Computed values

| compound | symmetry | system | theory | volume [Å³/atom] | expt. |
|---|---|---|---|---|---|
| tetragonal Ga2 Ge1 Sn1 Ti2 | P4mm | -0.5% uniaxial strain along [110] | PBEsol | 17.5 | - |
| thortveitite-type Cd2As2O7 | C2/m | -3.6% uniaxial strain along [001] | PBEsol | 13.8 | unstrained Cd2As2O7 (C2/m): volume = 13.55 Å³/atom (293 K, diffraction) |
| trigonal ordered In$_{0.25}$Ga$_{0.75}$Se | P3m1 | - | PBE+D3(BJ) | 25.7 | - |
| cubic Cd1 Sn3 Te4 | P$\bar{4}$3m | - | PBEsol | 42.0 | - |
| monoclinic Au1 Cu2 Ni3 Sn2 | Pm | -1.2% biaxial strain in the (001) plane | revPBE | 15.0 | - |
| orthorhombic ordered Hf$_{0.25}$Zr$_{0.75}$O$_2$ | Amm2 | - | PET-MAD-S 1.6 (machine-learned potential) | 11.3 | - |
| trigonal Ge1 O4 Zn3 | P3m1 | - | PBE | 13.4 | - |
| normal spinel MgIn$_2$S$_4$ | - | - | MACE-MPA-0 (machine-learned potential) | 22.9 | volume = 21.80 Å³/atom (diffraction) |
| orthorhombic Hf1 O8 Ti2 W1 | Pmmm | +2.4% biaxial strain in the (001) plane | PET-OMat-S (machine-learned potential) | 12.1 | - |
| monoclinic Ga3 N8 Sc2 Y3 | Cm | - | PBEsol | 12.5 | - |
| Hf2SnPtS8 | P2/m | -2.4% uniaxial strain along [100] | PBE+D3(BJ) | 20.7 | - |
| hexagonal Li1 Rh1 | P$\bar{6}$m2 | - | PBEsol | 13.1 | - |
| trigonal Re1 S1 Se1 | P$\bar{3}$m1 | +3% biaxial strain in the (0001) plane | PBE+D3(BJ) | 18.4 | - |
| rhombohedral ordered Mg$_{0.5}$Zn$_{0.5}$O | R3m | - | PBEsol | 11.9 | - |
| orthorhombic Nb3 O8 Ti1 | Cmmm | -1.5% uniaxial strain along [010] | PBE | 11.6 | - |
| ζ′-Au$_5$Sn | - | +0.8% biaxial strain in the (10-10) plane | PBEsol | 17.9 | unstrained Au5Sn (R32): volume = 17.88 Å³/atom (diffraction) |
| rhombohedral K1 Li1 O6 Ta2 | R32 | - | SevenNet-0 (machine-learned potential) | 12.4 | - |
| TiCoSi4 | Amm2 | - | SevenNet-l3i5 (machine-learned potential) | 13.3 | - |
| monoclinic Al1 La2 Lu1 O6 | C2/m | - | LDA | 12.3 | - |
| rhombohedral Al1 B1 Sb2 | R3m | - | PET-OMat-S (machine-learned potential) | 24.2 | - |
| TiOS | P-4m2 | - | PBE+D3(BJ) | 17.4 | - |
| rhombohedral Mg5 Pb1 | R32 | - | LDA | 22.5 | - |
| rhombohedral Ge1 Pb4 Se1 Te4 | R3m | - | PW91 | 33.0 | - |
| SrHfSe3 | Pm-3m | - | PBEsol | 27.4 | - |